Formula	Space group	System	Functional	Cell volume per atom [Å³/atom]	measured
triclinic C14H14N4O4	#2	at 2 GPa	rVV10	8.4	C14H14N4O4 (P-1) at ambient pressure: volume = 9.93 Å³/atom (298 K, diffraction)
YGaSnSi	P4/mmm	+3% biaxial strain in the (110) plane	SG4	21.3	-